Ca₃Pt₄Y (I4/mmm) | M11-L | density of states N(E) averaged over approximately EF ± 0.2 eV 0.338 states/eV per atom
LiH3NBr (P21) | MACE-MPA-0+D3(BJ) (machine-learned potential) | mean atomic volume 13.0 Å³ per atom
rubidium lead trichloride (R3̄) | LDA (remark: doubtful: it includes the strain energy of another functional's geometry) | formation energy -1.60 eV/atom
Al₂MnV (P4/mmm) | SevenNet-0 (machine-learned potential) | elastic modulus C44 74.60 GPa | Poisson's ratio (Hill) 0.361 | polycrystalline longitudinal sound velocity 5.975 km s⁻¹ | transverse wave speed cT in a polycrystalline solid 2.784 km s⁻¹ | Debye temperature (elastic) 388.0 K
Bi₂ClGdO₄ (P4/mmm) | MACE-MPA-0 (machine-learned potential) | mean atomic volume 17.6 Å³ per atom; vs expt.: volume 16.75 Å³/atom (diffraction)
Re4S5Se2Te (P3m1) | r²SCAN+D3(BJ) | crystal density 8.547 g cm⁻³ | average distance from each atom to its closest neighbor 2.445 angstrom | unit-cell parameter a 3.279 angstrom | length of lattice vector c 24.85 angstrom | Re-site bond length averaged over the 6 nearest neighbours 2.462 angstrom
Be₂Hg₃Te₅ (R3̄m) | PET-OMAD-S (machine-learned potential) (remark: without LO-TO splitting) | highest-frequency Γ mode without LO–TO splitting 257 1/cm
Mo₁₃Zr₃ (Amm2) | PBEsol | lowest ω_opt(Γ) (< 0 if imaginary) 100.2 1/cm
Ru4Si3Ge (R3) | PBEsol | bulk modulus B0 222 GPa
AlInTe₃ (Pm3̄m) | PBEsol | formation energy 0.05 eV/atom
Hf2O3 (C2/m) | r²SCAN | calculated energy band gap 0.00 eV
CdOZr₃ (Cmcm) | HSE06 | density of states N(E) averaged over approximately EF ± 0.2 eV 0.419 states/eV per atom
Al₅Co₄Mn (P4/mmm), +1.5% [100] uniaxial strain | PBEsol+SOC | density of states N(E) averaged over approximately EF ± 0.2 eV 0.489 states/eV per atom | maximum atom-resolved spin moment 1.927 μ_B | largest absolute orbital contribution to an atom's magnetic moment 0.019 μ_B
ordered Cs₀.₇₅Na₀.₂₅Te (Immm) | SCAN+rVV10 (remark: doubtful: it includes the strain energy of another functional's geometry) | formation energy -0.93 eV/atom
C₁₀H₄N₄S₄ (P2₁/c), P = 2 GPa | HSE06+D3 | calculated lowest direct bandgap 2.318 eV; vs expt.: C10H4N4S4 (P21/c) at ambient pressure: optical gap 2.61 eV (powder, diffuse reflectance)
Bi₂ClS₄Y (C2/m), P = 0.5 GPa | HSE06 | calculated energy band gap 2.49 eV
CrRh₆Y (P4/mmm) | HSE06 | density of states N(E) averaged over approximately EF ± 0.2 eV 0.525 states/eV per atom | G_VRH 121.8 GPa | polycrystalline Young's modulus (Hill) 308.8 GPa | elastic modulus C11 356.1 GPa | elastic modulus C12 166.0 GPa | elastic modulus C13 154.1 GPa
Ti5VC6 (C2/m) | r²SCAN | density of states N(E) averaged over approximately EF ± 0.4 eV 0.238 states/eV per atom
MgPZr₃ (Pm3̄m) | PBEsol | mean atomic volume 23.1 Å³ per atom
ordered ScIr₂Sn₀.₅Ge₀.₅ (P4/nmm) | r²SCAN+rVV10 | formation energy -0.74 eV/atom
CuMg₂Zr (P4/mmm) | SevenNet-l3i5 (machine-learned potential) | G_VRH 28.29 GPa | polycrystalline Young's modulus (Hill) 74.43 GPa | energy relative to the I4/mmm phase 76.40 meV atom⁻¹ | Poisson's ratio (Hill) 0.316 | polycrystalline longitudinal sound velocity 4.822 km s⁻¹ | transverse wave speed cT in a polycrystalline solid 2.503 km s⁻¹
Co₂Fe₈Mn (C2/m) | r²SCAN | magnetic moment per atom 2.35 Bohr magnetons per atom
ordered Ta₀.₇₅Nb₀.₂₅FeCoGa (P4̄3m), P = 6 GPa | BEEF-vdW | calculated energy band gap 0.00 eV
CsAgGeF6 (P312) | PBE0 | calculated energy band gap 5.86 eV
Cu₄Zn₃ (Immm) | AM05 (remark: doubtful: it includes the strain energy of another functional's geometry) | formation energy -0.09 eV/atom
GeN₈PbSi₄ (I4̄) | r²SCAN | mean atomic volume 10.9 Å³ per atom
W3MoO12 (I4mm), -2.4% uniaxial strain along [100] | GW (G₀W₀@r²SCAN) | calculated energy band gap 1.14 eV
D019 Fe₃Ge, (0001) plane strained biaxially by -3.6%, remaining dimensions unchanged | PBEsol | average of the two in-plane principal stresses (tension taken as positive) -17.14 GPa
PdSi₃Zr₃ (C2/m) | PBEsol | mean atomic volume 16.9 Å³ per atom
C (R-3m), -0.5% uniaxial strain along [0001] | GFN1-xTB (tight binding) | strain energy Es 0.017 meV atom⁻¹ | axial stress under uniaxial loading (tensile positive) -0.141 GPa
SrMgLi2Ga2 (P-3m1) | PBEsol | density of states N(E) averaged over approximately EF ± 0.2 eV 0.465 states/eV per atom
Cu₆O₈Pb (Fm3̄m), P = 6 GPa | r²SCAN | density of states N(E) averaged over approximately EF ± 0.4 eV 0.409 states/eV per atom